First-principles data

crystal & symmetry & system & theory & remark & result & experiment \\
\hline
orthorhombic aluminum tungstate & - & - & vdW-DF-cx & - & unit-cell parameter a 12.606 Å; length of lattice vector b 9.102 Å; c-axis length 9.179 Å & - \\
delafossite cuprous chromite & - & - & BLYP & - & m$_{spin}$(Cr) 2.38 μ_B & ordered moment 2.8 μB (single crystal, for Cr, 5 K, neutron diffraction) \\
BaFeSi4O10 & P4/ncc & - & r²SCANh & - & single-crystal elastic constant C33 96.0 GPa; single-crystal elastic constant C44 19.5 GPa; single-crystal elastic constant C66 47.8 GPa & - \\
rhombohedral perovskite praseodymium aluminate & - & - & r²SCAN+D4 & - & static dielectric constant ε$_{0}$ 23 & static permittivity 25 (approximate) \\
alpha-cadmium arsenide & I4$_{1}$/acd, tetragonal & - & optB86b-vdW & - & heat of formation -0.1 eV/atom & formation enthalpy -41.84 kJ/mol (tetragonal, 298 K) \\
bertrandite Be$_{4}$Si$_{2}$O$_{7}$(OH)$_{2}$ & - & - & PBE & - & calculated band gap 5.7 eV & - \\
orthorhombic palladium diselenide & - & - & revPBE+D3 & without LO-TO splitting & highest optical phonon frequency at Γ 213 1/cm & highest zone-centre phonon 271.5 cm⁻¹ (orthorhombic puckered pentagonal layered, 300 K, Raman) \\
Nd2Zr2O7 & Fd-3m & - & MS2 & - & heat of formation -3.5 eV/atom & formation enthalpy -967.24 kcal/mol (298 K) \\
hexagonal Ta$_{4}$AlC$_{3}$ & P6$_{3}$/mmc, hexagonal & - & r²SCAN0 & - & mean atomic volume 13 Å³/atom & volume 12.64 Å³/atom (293 K, diffraction) \\
Pd2TiIn & Fm-3m & - & PBEsol & - & unit-cell parameter a 6.360 Å & a = 6.365 Å \\
geversite (platinum diantimonide) & - & - & rev-vdW-DF2 & - & bulk modulus 108 GPa & - \\
C15 YIr2 & Fd-3m & - & rev-vdW-DF2 & - & heat of formation -0.8 eV/atom & formation enthalpy -178 kJ/mol, or -0.616 eV per atom (give or take 0.029, by direct-synthesis calorimetry) \\
hexagonal NbAu$_{2}$ & P6/mmm, hexagonal & - & LDA & - & unit-cell parameter a 4.589 Å; c-axis length 2.708 Å & a = 4.61, c = 2.72 Å (diffraction) \\
half-Heusler HoNiSb & - & structure relaxed at the r²SCAN level & HISS & 4f levels left out & calculated minimum vertical gap between the valence and conduction bands 1.64 eV & - \\
L12 ScAl3 & Pm-3m & - & r2SCAN & - & mean atomic volume 17 Å³/atom & - \\
Nb2AlC MAX phase & P63/mmc & - & rev-vdW-DF2 & - & isotropic shear modulus 117 GPa; isotropic Young's modulus 288 GPa; Poisson's ratio (polycrystalline average) 0.232; single-crystal elastic constant C11 319 GPa; single-crystal elastic constant C12 95.6 GPa; single-crystal elastic constant C13 122 GPa & shear modulus 117 GPa (polycrystal, ultrasonic speeds of sound), Young's modulus 294 GPa (ceramic), Poisson's ratio 0.21 \\
Mo3Sb7 & Im-3m & - & LDA & - & longitudinal sound speed 4.85 km/s; S-wave velocity V$_{S}$ 2.61 km/s; Debye temp. 313 K & Debye temperature 283 K (polycrystal, calorimetric, relaxation calorimetry) \\
orthorhombic cadmium stannate & - & - & PBE0 & - & calculated band gap 2.8 eV & - \\
trigonal SrCd$_{2}$Sb$_{2}$ & P-3m1, trigonal & - & r²SCAN0 & - & heat of formation -0.7 eV/atom & - \\
chalcopyrite-type zinc tin phosphide & - & - & revPBE & - & isotropic shear modulus 38.0 GPa; isotropic Young's modulus 94.2 GPa; Poisson's ratio (polycrystalline average) 0.241; single-crystal elastic constant C11 94.3 GPa; single-crystal elastic constant C12 43.2 GPa; single-crystal elastic constant C13 43.4 GPa & - \\
corundum-type Ti2O3 & R-3c & - & optB86b-vdW & - & heat of formation -3.1 eV/atom & formation enthalpy -1520.9 kJ/mol, or -3.1526 eV/atom (β, 298 K) \\
Cs2KMnF6 & Fm-3m & - & r2SCAN & - & calculated band gap 1.0 eV & - \\
cubic Cd$_{4}$As$_{2}$I$_{3}$ & Pa-3, cubic & - & vdW-DF2 & - & unit-cell parameter a 13.704 Å & a = 12.993 Å (diffraction) \\
RbBa2P5O15 & Pc & - & HSEsol & - & calculated band gap 7.2 eV & - \\
CoP & Pnma & - & PBE+D3 & - & heat of formation -0.7 eV/atom & formation enthalpy -35 kcal/mol (298 K) \\
tetragonal Li$_{2}$PbGeS$_{4}$ & I-42m, tetragonal & - & HSE06 & - & calculated minimum vertical gap between the valence and conduction bands 3.10 eV & - \\
zinc-blende indium arsenide & F-43m, cubic & - & r2SCAN & - & unit-cell parameter a 6.109 Å & a = 6.05 Å (zinc blende) \\
orthorhombic Rb$_{2}$AgVS$_{4}$ & Fddd, orthorhombic & - & PBE0 & - & calculated band gap 3.1 eV & - \\
pyrochlore lanthanum hafnate & Fd-3m, cubic & - & r2SCAN & the highest polar mode's & TO phonon wavenumber at the Brillouin zone centre 502 1/cm & - \\
monoclinic Rb$_{2}$Zn$_{3}$(SeO$_{3}$)$_{4}$ & P2$_{1}$/c, monoclinic & - & PBE & - & calculated band gap 4.1 eV & - \\
tetragonal BaMn$_{2}$P$_{2}$ & I4/mmm, tetragonal & - & r²SCAN+D3 & - & longitudinal sound speed 4.70 km/s; S-wave velocity V$_{S}$ 2.80 km/s; Debye temp. 334 K & Debye temperature 348 K (ThCr2Si2-type tetragonal, single crystal, calorimetric, low-temperature heat capacity) \\
RuO2 & P42/mnm & - & vdW-DF2 & - & m$_{spin}$(Ru) 0.00 μ_B & - \\